Formula; Space group; System; Functional; Remark; net spin moment [Bohr magnetons per atom]; measured
LiFeAs; P4/nmm; on the lattice of LiFeP; DFT (PBEsol); -; 0.08; -
TiCr2O6; P42/mnm, #136; -; r2SCAN meta-GGA; -; 0.44; -
CsMnSb; P4/nmm; -; PBE+U; -; 0.00; -
ZnFeO2; P4/mmm, #123; -; r2SCAN meta-GGA; -; 1.01; -
CsCaMnO3; Cmce, #64; -; r2SCAN meta-GGA; -; 0.67; -
AuMn; Pm-3m, #221; -; DFT (PBEsol); not the ground state; 2.02; -
IrCo; R-3m, #166; +1.6% uniaxial strain along [11-20], other dimensions held; AM05; not the ground state; 0.75; -
FePtCo; P3m1; -; r2SCAN meta-GGA; -; 1.74; -
VCrN2; P4/mmm, #123; -; DFT (PBEsol); doubtful; 0.40; -
Rb4Mn3ZnF12; Im-3m; -; PBE+U; -; 0.25; -
M′-type NdTaO4; -; -1% biaxial strain in the (010) plane; DFT (PBEsol); -; 0.50; -
CrSb2; Fdd2, #43; -1.5% biaxial strain in the (010) plane; r2SCAN meta-GGA; -; 0.00; unstrained CrSb2 (I4/mcm): saturation moment per atom 0.4 μB (saturation moment)
L10 NiFe; P4/mmm, #123; +3% biaxial strain in the (110) plane, other dimensions held; DFT (PBEsol); -; 1.62; unstrained Fe0.5Ni0.5 (alloy, Fm-3m): saturation moment per atom 1.69 μB (experimental value quoted from Swartzendruber et al.)
CuO2; Fd-3m, #227; at 8 GPa; PBE+U; -; 0.33; -
1T-CrS2; -; +1.2% uniaxial strain along [1-100]; rev-vdW-DF2; -; 0.69; -
SrFe3V4O12; C2/m, #12; -; r2SCAN meta-GGA; -; 0.20; -
NiZrTa2O8; P2, #3; -; PBE+U; -; 0.17; -
hexagonal FeTe; P63/mmc; -1% uniaxial strain along [0001]; PBE+rVV10L; -; 0.75; -
NaMnAs; P4/nmm, #129; +6.75% shear strain between [110] and [001]; DFT (PBEsol); -; 0.00; -
Li3FeP2O8; P21/m, #11; -; r2SCAN meta-GGA; -; 0.00; -
B20 MnSi; -; +0.5% biaxial strain in the (001) plane; DFT (PBE); -; 0.48; unstrained MnSi (P213): saturation moment per atom 0.2 μB (below Curie temperature)
Mo3FeN4; P2/m, #10; -; DFT (PBEsol); -; 0.33; -
MnAu2; I4/mmm; -1.5% biaxial strain in the (001) plane; AM05; -; 1.32; unstrained MnAu2 (I4/mmm): saturation moment per atom 1.16 μB (in a saturating field, field-induced ferromagnetic state, above 20 kOe)
ZnVFeO4; Cmcm, #63; -; PBE+U; -; 0.71; -
NiO; R-3m, #166; +1.2% uniaxial strain along [0001]; DFT-LDA; -; 0.00; -
NiTaP2; Pnma, #62; -; DFT (PBE); -; 0.00; -
Pr2NiTiO6; Fm-3m, #225; at 4 GPa; RPBE+U; -; 0.60; -
NiAs-type CrTe; -; -1% biaxial strain in the (0001) plane; BLYP; -; 1.99; unstrained CrTe (NiAs type, P63/mmc): saturation moment per atom 1.15 μB
NiCu; Pm-3m, #221; -; rSCAN; doubtful; 0.13; -
spinel MnRh2O4; -; -; PBE0; -; 0.00; -
Cs2Ni2Ge2O7; P-31m, #162; -; PBE+U; -; 0.00; -
VSn2Se6; P-3m1, #164; -; DFT (PBE); -; 0.13; -